LDA against the same mixture run on Zr4IrSi4 (C2/m), compare: mixture finished: energy in LDA above the mixture of its competing phases = 8 meV per atom
r2SCAN+U run on FeAlO3 (R3c) finished: largest atomic moment = 3.92 μB, magnetisation = 0.00 T, lead of parallel spins over the best other order = -138 meV per magnetic atom [lab value: FeAlO3 (orthorhombic, Pna21): saturation moment per atom = 0.08 μB (powder, approximate, spontaneous magnetization per Fe)]
DFT-r2SCAN run on TaCoNi (Imma, no. 74), nonmagnetic calculation finished: formation energy = -0.15 eV per atom
DFT-r2SCAN run on CsAuTe (Cmcm) finished: volume = 43.3 Å³ per atom [lab value: CsAuTe (Pmma): volume = 39.55 Å³/atom (diffraction)]
r2SCAN+U run on CuFe2O3 (R3m) finished: net magnetic moment = 0.00 μB per atom
r2SCAN+rVV10 run on Mg2PdF6 (P-31m, no. 162) finished: largest atomic moment = 1.41 μB, magnetisation = 0.00 T, lead of parallel spins over the best other order = -1 meV per magnetic atom
DFT-r2SCAN run on Na2NiN (P-3m1) finished: formation energy = -0.16 eV per atom
r2SCAN+rVV10 run on ordered FrI0.25Br0.75 (Im-3m, no. 229) finished: net magnetic moment = 0.00 μB per atom
RPBE against the same mixture run on CdZrF6 (cadmium hexafluorozirconate) (Fm-3m, no. 225), compare: mixture finished: energy in RPBE above the mixture of its competing phases = -121 meV per atom
r2SCAN+rVV10 run on Ti3As2Te2 (R-3m, no. 166) finished: formation energy = -0.95 eV per atom
DFT-PBE run on LiIn2AlS5 (P2_1, no. 4) finished: formation energy = -0.87 eV per atom
DFT-HSE06 run on wurtzite manganous oxide finished: formation energy = -1.92 eV per atom [lab value: MnO (Fm-3m): formation enthalpy = -97 kcal/mol]